Simulation summary

compound	symmetry	system	method	result	experimental value
MgCdTe₂	Cm	Sb-on-Cd substitution (site 1 of 2), site fraction 1/12	HSE06 hybrid DFT	cell length a 15.34 Å; cell parameter along the b axis 4.627 Å; c lattice constant 7.975 Å; average of the 4 shortest interatomic distances from the doping site 3.099 Å; change in cell volume per atom 0.893 %	-
Sc₆Ga₂N	Fm-3m	Al-on-Ga substitution, site fraction 1/8	r2SCAN meta-GGA	cell length a 8.787 Å; average of the 12 shortest interatomic distances from the doping site 3.112 Å; change in cell volume per atom 0.414 %	-
Hg2Zn3Te5	Cm	Al substituting for Hg (site 1 of 2), 1 in 6	r2SCAN meta-GGA	cell length a 7.750 Å; cell parameter along the b axis 4.447 Å; c lattice constant 18.26 Å; average of the 4 shortest interatomic distances from the doping site 2.638 Å; change in cell volume per atom -0.163 %	-
PdAu₂Cu₂Zn₂	C2/m	In-on-Zn substitution, site fraction 1/8	r2SCAN meta-GGA	cell length a 8.612 Å; cell parameter along the b axis 3.762 Å; c lattice constant 6.398 Å; average of the 12 shortest interatomic distances from the doping site 2.791 Å; change in cell volume per atom 1.782 %	-
antiferrodistortive strontium titanate	-	Ir-on-Ti substitution, site fraction 1/8	r2SCAN meta-GGA	cell length a 5.515 Å; c lattice constant 7.859 Å; average of the 6 shortest interatomic distances from the doping site 1.982 Å; change in cell volume per atom 0.287 %	-
cadmium cyanamide (CdCN₂)	R-3m	Pt-on-Cd substitution, site fraction 1/16	HSE06 hybrid DFT	cell length a 3.561 Å; c lattice constant 14.46 Å; average of the 6 shortest interatomic distances from the doping site 2.301 Å; change in cell volume per atom -0.677 %	-
Y₃Sc₅N₈	C2/m	-	r2SCAN meta-GGA	cell length a 21.57 Å; cell parameter along the b axis 3.290 Å; c lattice constant 5.713 Å	-
PtNiCu₂Al₆	Cm	Mn-on-Pt substitution, site fraction 1/4	r2SCAN meta-GGA	cell length a 12.21 Å; cell parameter along the b axis 4.125 Å; c lattice constant 7.142 Å; average of the 11 shortest interatomic distances from the doping site 2.543 Å; change in cell volume per atom -0.816 %	-
Hf₂Pd₉Sn	P4/mmm	Zr-on-Hf substitution, site fraction 1/4	r2SCAN meta-GGA	cell length a 3.989 Å; c lattice constant 11.98 Å; average of the 12 shortest interatomic distances from the doping site 2.816 Å; change in cell volume per atom 0.219 %	-
Hf₃Te₂	I4/mmm	-	r2SCAN+rVV10	cell length a 3.680 Å; c lattice constant 18.29 Å	a = 3.684, c = 17.901 Å (cell quoted from ICSD entry 75936)
Sr₃Ag₂	R-3	-	r2SCAN meta-GGA	cell length a 10.01 Å; c lattice constant 18.58 Å	a = 9.962, c = 18.61 Å (diffraction)
Mg₃IrCu₂	P-3m1	-	r2SCAN meta-GGA	cell length a 4.386 Å; c lattice constant 10.77 Å; D_calc 7.261 g/cc; average distance from each atom to its closest neighbor 2.655 Å; shortest nearest-neighbor distance 2.624 Å	-
lead hafnate (PbHfO₃)	R3c	Ag-on-Pb substitution, site fraction 1/6	r2SCAN meta-GGA	cell length a 5.780 Å; c lattice constant 14.36 Å; average of the 6 shortest interatomic distances from the doping site 2.657 Å; change in cell volume per atom -2.795 %	-
YRh₂NiSi₂	Imma	-	r2SCAN meta-GGA	cell length a 7.129 Å; cell parameter along the b axis 9.068 Å; c lattice constant 5.561 Å	-
YScPd₂	Fm-3m	-	r2SCAN meta-GGA	cell length a 6.804 Å	-
CdZn₃S₃Te	Cm	N-on-S substitution (site 3 of 3), site fraction 1/12	r2SCAN meta-GGA	cell length a 14.96 Å; cell parameter along the b axis 3.831 Å; c lattice constant 7.000 Å; average of the 4 shortest interatomic distances from the doping site 1.981 Å; change in cell volume per atom -3.429 %	-
SnPS₃	-	two-dimensional crystal	DFT (PBEsol)	cell length a 6.515 Å; vertical distance between the top and bottom atoms 3.316 Å	-
Ge₈S₃Se₃Te₂	Cm	Ga-on-Ge substitution (site 2 of 6), site fraction 1/16	r2SCAN+rVV10	cell length a 9.160 Å; cell parameter along the b axis 7.634 Å; c lattice constant 10.91 Å; average of the 3 shortest interatomic distances from the doping site 2.679 Å; change in cell volume per atom -0.909 %	-
ZrNbRu2	Fm-3m	-	r2SCAN meta-GGA	cell length a 6.413 Å	-
In6ReO12	R-3	-	r2SCAN meta-GGA	cell length a 9.527 Å; c lattice constant 8.927 Å	a = 9.492, c = 8.933 Å (single crystal, single-crystal X-ray diffraction)
Zr₃MoSi₂	Pmc2₁	-	r2SCAN meta-GGA	cell length a 3.506 Å; cell parameter along the b axis 9.079 Å; c lattice constant 6.971 Å	-
Ti₂NbMo₃	C2	Cr-on-Mo substitution (next to 6 Mo, 4 Nb and 4 Ti), site fraction 1/12	r2SCAN meta-GGA	cell length a 4.367 Å; cell parameter along the b axis 13.79 Å; c lattice constant 3.192 Å; average of the 14 shortest interatomic distances from the doping site 2.921 Å; change in cell volume per atom -1.017 %	-
CaLaInGa	F-43m	-	r2SCAN meta-GGA	cell length a 7.640 Å; D_calc 5.415 g/cc; average distance from each atom to its closest neighbor 3.308 Å; shortest nearest-neighbor distance 3.308 Å	-
WMo3S4Te4	Pmm2	-	r2SCAN+rVV10	cell length a 3.349 Å; cell parameter along the b axis 13.78 Å; c lattice constant 5.784 Å	-